First-principles data

With HSE06@PBE, we obtain for perovskite lanthanum lutetium oxide a computed Eg (direct) of 7.529 eV. When LaLuO3 (Pnma) is measured, the optical gap is 5.6 eV (at an unstated temperature, on a single crystal).
With r2SCAN, we obtain for β-cobalt an elastic stiffness coefficient c12 of 175.0 GPa, an elastic stiffness coefficient c44 of 164.8 GPa, a largest atomic spin magnetic moment of 1.974 Bohr magnetons, a ν (Hill average) of 0.285, a longitudinal wave velocity of the polycrystalline aggregate of 6.291 km/s and a polycrystalline transverse sound velocity of 3.452 km/s. When Co (Fm-3m) is measured, the C12 is 160 GPa (298 K), the C44 is 92 GPa (298 K) and the Poisson's ratio is 0.337 (β (fcc), 298 K). When Co (P63/mmc) is measured, the longitudinal speed of sound is 5.73 km/s (polycrystal) and the transverse speed of sound is 3.04 km/s. When Co (cubic close-packed (fcc), nanocrystalline, Fm-3m) is measured, the ordered moment is 1.8 μB (film, 21.6 nm, for Co, 300 K, SQUID magnetometry).
Calculations on Ag1 Al3 in P4/mmm with WC yield a computed band-gap energy of 0.00 eV.
Calculations on CsCl-type TiCo with PBE (remark: without LO-TO splitting) yield a highest Γ-point phonon frequency of 229 cm-1.
Calculations on a sheet of ordered W0.75Mo0.25Se2 with HSE06@PBE yield an electron affinity (EA) of 3.20 eV.
Calculations on SrSnNbTiO6 in F-43m (-1.5% biaxial strain in the (001) plane) with PBE yield a volume of 12.6 Å^3/atom.
With PBEsol, we obtain for Lu4Ag2LiCuS8 in Cm (-1.5% biaxial strain in the (001) plane) a volume of 20.0 Å^3/atom.
Calculations on WTi2VSi4 in Pmm2 with WC yield a computed band-gap energy of 0.00 eV.
With PBE, we obtain for Nd2VCrO6 in P4/mmm (at 4 GPa) a relative volume change of -1.549 %.
With MEAM (force field), we obtain for MnFe2Ni5 in C222 (+2% biaxial strain in the (001) plane) a strain energy Es of 8.703 meV/atom and a mean biaxial stress (tension positive) of 5.968 GPa.
Calculations on Ag3 Al2 Cu3 in R-3m ((0001) plane strained biaxially by -1.2%) with MACE-MPA-0 (machine-learned potential) yield a volume of 14.6 Å^3/atom.
Calculations on a sheet of C1 O2 Sn2 (strained +3% along both in-plane axes) with MACE-MPA-0+D3(BJ) (machine-learned potential) yield a softest optical mode frequency at q = 0 (negative if unstable) of 99.65 cm-1.
With LDA, we obtain for ordered Cd0.5Zn0.5SnO3 in R3 ((10-10) plane strained biaxially by +1%) a computed Eg (direct) of 1.116 eV.
Calculations on Ge1 O6 Si2 in C222 (ε_biax = -2.4% in the (001) plane, all other strains zero) with SevenNet-0 (machine-learned potential) yield a strain energy Es of 13.20 meV/atom and a mean biaxial stress (tension positive) of -6.075 GPa.
With PBEsol, we obtain for zirconium germanate in P4/nbm (remark: doubtful) a mh* (harmonic average over directions) of 2.416 m0, a G_Hill of 67.87 GPa, a Young's modulus (Voigt–Reuss–Hill average) of 185.8 GPa, a ν (Hill average) of 0.369, a longitudinal wave velocity of the polycrystalline aggregate of 7.291 km/s and a polycrystalline transverse sound velocity of 3.322 km/s.
Calculations on Ga1 N5 Sr6 in P63/mcm with HSE06@PBE yield a computed band-gap energy of 1.26 eV.